First-principles data

Q: What does r²SCAN+U give for K2MnF6 in Fm-3m (remark: the magnetic order is undecided)?
A: The largest atom-resolved magnetic moment is 2.50 μ_B, the J_s is 0.00 T and the energy of the lowest non-ferromagnetic order relative to the ferromagnetic state is 0.0 meV per magnetic atom.

Task: estimate the GGA-PBE result for Ba1 Co1 Dy2 O5 in #71 (remark: 4f moments left out).
Answer: largest atom-resolved magnetic moment 1.97 μ_B, J_s 0.00 T, Fermi-level spin polarization magnitude 0.0 % and energy of the lowest non-ferromagnetic order relative to the ferromagnetic state -5 meV per magnetic atom

Task: estimate the r2SCAN meta-GGA result for RbMn2PPo in I4mm.
Answer: largest atom-resolved magnetic moment 3.98 μ_B, J_s 0.00 T and energy of the lowest non-ferromagnetic order relative to the ferromagnetic state -365 meV per magnetic atom

Q: What does r²SCAN+rVV10 give for Cr2SI3 in Ima2?
A: The largest atom-resolved magnetic moment is 3.26 μ_B, the J_s is 0.49 T, the Fermi-level spin polarization magnitude is 100 % and the energy of the lowest non-ferromagnetic order relative to the ferromagnetic state is 27 meV per magnetic atom.

Task: estimate the r²SCAN+U+rVV10 result for Cl3 Rb1 Ti1 in #221 (remark: the magnetic order is undecided).
Answer: largest atom-resolved magnetic moment 1.56 μ_B and J_s 0.00 T

Q: What does GGA-PBE give for Cs1 Mn1 Na2 S4 in #121?
A: The largest atom-resolved magnetic moment is 1.65 μ_B, the J_s is 0.00 T and the energy of the lowest non-ferromagnetic order relative to the ferromagnetic state is -7 meV per magnetic atom.

Task: estimate the r²SCAN+U result for Cs1 Fe1 O8 W2 in #164.
Answer: largest atom-resolved magnetic moment 4.08 μ_B, J_s 0.00 T and energy of the lowest non-ferromagnetic order relative to the ferromagnetic state -1 meV per magnetic atom

Q: What does GGA-PBE give for Ca2 Mn1 Nb1 O6 in #14?
A: The largest atom-resolved magnetic moment is 3.12 μ_B, the J_s is 0.00 T, the Fermi-level spin polarization magnitude is 0.0 % and the energy of the lowest non-ferromagnetic order relative to the ferromagnetic state is -6 meV per magnetic atom.

Q: What does r²SCAN+U give for Fe7 O16 V3 in #8?
A: The largest atom-resolved magnetic moment is 3.90 μ_B, the J_s is 0.88 T and the energy of the lowest non-ferromagnetic order relative to the ferromagnetic state is -95 meV per magnetic atom.

Q: What does r2SCAN meta-GGA give for P1 Pa1 Rh1 in #164 (remark: the magnetic order is undecided)?
A: The largest atom-resolved magnetic moment is 0.36 μ_B, the J_s is 0.08 T, the Fermi-level spin polarization magnitude is 3 % and the energy of the lowest non-ferromagnetic order relative to the ferromagnetic state is 2 meV per magnetic atom.

Task: estimate the r2SCAN meta-GGA result for NaMnP in P4/nmm.
Answer: largest atom-resolved magnetic moment 3.76 μ_B, J_s 0.00 T and energy of the lowest non-ferromagnetic order relative to the ferromagnetic state -543 meV per magnetic atom
Experiment gives it an ordered moment of 3.63 μB (for Mn, at 15 K, by neutron diffraction).

Task: estimate the r²SCAN+U result for MnV2O4 in Fd-3m.
Answer: largest atom-resolved magnetic moment 4.01 μ_B, J_s 0.15 T and energy of the lowest non-ferromagnetic order relative to the ferromagnetic state -28 meV per magnetic atom
In the lab, it shows an ordered moment of 4.2 μB (for Mn, roughly, at 5 K, by neutron diffraction, on a powder) and a saturation moment per atom of 0.293 μB (spinel, 4 K).